Calculated properties

We ran WC on PbBi in R3̄m (remark: doubtful: it includes the strain energy of another functional's geometry) and found that its relative total energy (P4/mmm phase taken as zero) is 4.09 meV/atom.
When CoHfF₆ in Fm3̄m is calculated with r²SCAN, the E_f is -3.30 eV atom⁻¹.
We ran PBE+D3(BJ) on tetragonal SnO and found that its mean atomic volume is 17.5 Å3/atom. As measured, SnO (P4/nmm) has a volume of 18.13 Å³/atom (296 K, diffraction).
When Pb2ZrTiO6 in P4mm is calculated with LDA+U (remark: doubtful: it includes the strain energy of another functional's geometry), the relative total energy (Amm2 phase taken as zero) is -10.84 meV/atom.
When Ge₂Si in P3m1 is calculated with rSCAN, the mean atomic volume is 21.9 Å3/atom.
When Ni₄SiGe₃ in I4mm is calculated with MACE-MPA-0 (machine-learned potential), the lowest Γ-point phonon frequency excluding acoustic modes (imaginary reported as negative) is 64.04 cm^-1.
When SrHfC3N6 in R3 is calculated with PET-OMAD-S (machine-learned potential), the E_f is -0.71 eV atom⁻¹.
When a 2D slab of NiI₂ is calculated with PBEsol+U (remark: not the ground state; without LO-TO splitting), the highest Γ-point phonon frequency is 188 cm^-1.